Simulation summary

Task: estimate the mBEEF result for Pd4Te3Se5 in P3m1.
Answer: average volume per atom 21.5 Å³/atom

Task: estimate the SCAN result for Sn3Pb3Si2 in P3m1 (under biaxial strain of +1% in the (0001) plane).
Answer: near-Fermi-level density of states (DOS, window half-width ≈ 0.2 eV) 0.188 states/eV per atom

Task: estimate the PET-OMAD-S (machine-learned potential) result for V5RuGe2 in P-4m2.
Answer: shear modulus (VRH average) 100.4 GPa, VRH-averaged elastic modulus E 256.8 GPa, C11 335.6 GPa, C12 126.0 GPa, C13 109.8 GPa and C33 384.0 GPa

Task: estimate the r2SCAN+D3(BJ) result for RbBaSrO6I in R3 (remark: doubtful).
Answer: total (electronic + ionic) dielectric constant 9.5

Task: estimate the r2SCAN+D4 result for RbSrCaO6I in R3 (at 10 gigapascals).
Answer: average volume per atom 14.2 Å³/atom

Task: estimate the DFT (r2SCAN) result for cinnabar-type mercury(II) selenide.
Answer: average volume per atom 27.8 Å³/atom
As measured, HgSe (F-43m) has a volume of 27.98 Å³/atom (diffraction).

Q: What does hybrid DFT (HSE06) give for Zn2HgSe3 in I212121?
A: The calculated bandgap is 0.42 eV.

Q: What does SG4 give for TiZn5Sb in P4/mmm?
A: The average volume per atom is 16.9 Å³/atom.

Task: estimate the DFT-PBEsol result for MgCd2Zn5O8 in P3m1.
Answer: wavenumber of the lowest-lying optical phonon at the Brillouin zone centre (negative if imaginary) 26.44 1/cm, average κL at 300 K 11.22 W/m·K, in-plane (⊥ c) lattice thermal conductivity at 300 K 14.37 W/m·K, lattice thermal conductivity κL along c at 300 K 4.923 W/m·K and isotropic average of the lattice thermal conductivity tensor at 300 K in the absence of isotopic disorder 11.89 W/m·K

Q: What does DFT-PBEsol give for Sr4O3F2 in C2/m?
A: The average volume per atom is 18.6 Å³/atom.

Task: estimate the DFT (r2SCAN) result for WTiAl10 in P312.
Answer: near-Fermi-level density of states (DOS, window half-width ≈ 0.4 eV) 0.472 states/eV per atom

Task: estimate the DFT-PBEsol result for La6LuScO2 in Fm-3m (biaxially strained by +1% in the (001) plane, cell otherwise fixed).
Answer: wavenumber of the lowest-lying optical phonon at the Brillouin zone centre (negative if imaginary) 48.71 1/cm